Calculated properties

With PBEsol, we obtain for CdHg5S4Te2 (P3m1, trigonal) (ε_[11-20] = +1%, uniaxial) a volume of 28 A^3/atom.
Calculations on KRbIn2As2O (Cm, monoclinic) ([010]–[100] shear strain: +1.5%) with SOGGA yield a calculated minimum vertical band gap of 0.785 eV.
With PBEsol, we obtain for TiAl3-type Pd3In (I4/mmm, tetragonal) (ε_[110] = +2.25%, uniaxial) an electronic DOS in a window of about ±0.2 eV centered on the Fermi energy of 0.405 states/eV per atom, a mean carrier speed at the Fermi energy of 6.405 10⁵ m/s, a strain energy of 2.509 meV/atom and a tension-positive uniaxial stress of 2.183 GPa.
Calculations on Sn2GeSi5 (P-42m) (+1.5% uniaxial strain along [110]) with r2SCAN yield a strain energy of 2.110 meV/atom and a tension-positive uniaxial stress of 1.908 GPa.
Calculations on RuCu3 (Pmmm) with LDA yield an electronic DOS in a window of about ±0.2 eV centered on the Fermi energy of 0.736 states/eV per atom and a mean carrier speed at the Fermi energy of 3.981 10⁵ m/s.
Calculations on rutile WO2 (P4_2/mnm, tetragonal) (under biaxial strain of +0.5% in the (100) plane) with r2SCAN yield a volume of 11 A^3/atom. Measurements on unstrained WO2 (P21/c) find a volume of 11.09 Å³/atom (diffraction).
With r2SCAN, we obtain for BaPdLi2 (R-3m, rhombohedral) (constrained to the BaPdAg2 lattice) a calculated band gap of 0.0 eV.
With PBEsol, we obtain for YZrBi (I4/mmm, tetragonal) a calculated band gap of 0.0 eV.
Calculations on Ba2AgP (R-3m, rhombohedral) (constrained to the Ba2AgAs lattice) with LDA yield a calculated minimum vertical band gap of 0.685 eV.
With PET-OMat-S (machine-learned potential), we obtain for Sc3PtGa5 (P-62m, hexagonal) (remark: without LO-TO splitting) a highest phonon wavenumber at q = 0 (without LO–TO splitting) of 229 cm⁻¹.
With SCAN+rVV10, we obtain for LaCuAl5 (P4/mmm, tetragonal) a volume of 19 A^3/atom.
With r2SCAN, we obtain for Ga2Te5 (I4/m) (remark: without LO-TO splitting) a highest phonon wavenumber at q = 0 (without LO–TO splitting) of 233 cm⁻¹.
With r2SCAN, we obtain for Zn3In2Te2 (R-3m, rhombohedral) (constrained to the Ni3In2Te2 lattice) an average nearest-neighbour interatomic distance of 2.789 Å and a ⟨d⟩ from the Zn site to its 10 NNs of 2.803 Å.
Calculations on RuRh3 (Pmmm, orthorhombic) with PBEsol yield a VRH Poisson's ratio of 0.242, a longitudinal acoustic velocity (polycrystalline average) of 6.689 km/s, an isotropic aggregate VS of 3.902 km/s and a Debye temperature from elastic constants of 541.8 K. In the lab, Rh0.75Ru0.25 (alloy, Fm-3m) shows a Debye temperature of 396.9 K (calorimetric, from 1.4 to 4.2 K data, low-temperature specific heat).
With r2SCAN, we obtain for CaYPt4In2 (P-6m2, hexagonal) an electronic DOS in a window of about ±0.2 eV centered on the Fermi energy of 0.375 states/eV per atom.
With PET-OMat-S (machine-learned potential), we obtain for La2ZnPdO6 (R-3, rhombohedral) a volume of 13 A^3/atom.
With PBEsol, we obtain for Sc2Pb (P63/mmc) a volume of 23 A^3/atom.
Calculations on CsRb3Ca4As2Sb2 (I4mm) with r2SCAN+SOC yield a me* of 0.26 m_e.
With LDA, we obtain for Cs2SeF2Br2Cl2 (Fmmm, orthorhombic) a ΔHf of -1.7 eV/atom.
Calculations on RbK2CuSe2 (I4/mmm, tetragonal) with PBEsol+D3 (remark: doubtful) yield a harmonic average of the effective mass of holes over crystal directions of 2.698 m_e.
With r2SCAN+D3(BJ), we obtain for K2MgH3F (Immm, orthorhombic) (under biaxial strain of +1% in the (001) plane) (remark: without LO-TO splitting) a highest phonon wavenumber at q = 0 (without LO–TO splitting) of 1222 cm⁻¹.
With HSE06, we obtain for CaZnSi (Cmcm, orthorhombic) a calculated band gap of 0.0 eV.
Calculations on GeSc2Te4 (R-3m, rhombohedral) with LDA yield a calculated band gap of 0.3 eV.
Calculations on Ca2PtPd (P4/mmm, tetragonal) with HSE12s yield an electronic DOS in a window of about ±0.2 eV centered on the Fermi energy of 0.242 states/eV per atom, a mean carrier speed at the Fermi energy of 7.869 10⁵ m/s, a VRH shear modulus G of 25.17 GPa, an aggregate Young's modulus Y (VRH) of 66.62 GPa, an elastic modulus C11 of 101.9 GPa and an elastic modulus C12 of 51.11 GPa.
Calculations on MgZrIrIn (F-43m, cubic) (+3% uniaxial deformation along [110], cell otherwise fixed) with PBEsol (remark: doubtful) yield a static dielectric constant ε0 of 40.
Calculations on Cu3Au-type Pt3Sn with r2SCAN yield a mass per unit volume of 17.92 g/cm^3, an average nearest-neighbour interatomic distance of 2.846 Å, an a-axis lattice constant of 4.025 Å and a ⟨d⟩ from the Sn site to its 12 NNs of 2.846 Å. Experiment gives Pt3Sn (Pm-3m) a = 4.01 Å (L1_2, 298 K).
Calculations on InS (Pnnm, orthorhombic) (+1% biaxial strain in (001), no Poisson relaxation) with PBEsol yield a static dielectric constant ε0 of 18.
With PBEsol, we obtain for Mg6TiO8 (Fm-3m) a harmonic average of the effective mass of holes over crystal directions of 1.970 m_e, a VRH shear modulus G of 103.3 GPa, an aggregate Young's modulus Y (VRH) of 249.9 GPa, an elastic modulus C11 of 253.5 GPa and an elastic modulus C12 of 88.16 GPa.
Calculations on CaIrRuSi2 (I-4m2, tetragonal) with LDA yield an electronic DOS in a window of about ±0.2 eV centered on the Fermi energy of 0.487 states/eV per atom.
With r2SCAN+SOC, we obtain for antiperovskite Sc3InN (Pm-3m, cubic) (ε_[110] = -3.6%, uniaxial) an electronic DOS in a window of about ±0.2 eV centered on the Fermi energy of 0.462 states/eV per atom, a strain energy of 16.40 meV/atom and a tension-positive uniaxial stress of -8.521 GPa.
Calculations on PtNi5 (P-6m2, hexagonal) (under biaxial strain of +0.75% in the (0001) plane) with MEAM (force field) (remark: without LO-TO splitting) yield a highest phonon wavenumber at q = 0 (without LO–TO splitting) of 293 cm⁻¹.
With r2SCAN, we obtain for Cd2Hg2Se3Te (Pm) a ΔHf of -0.5 eV/atom.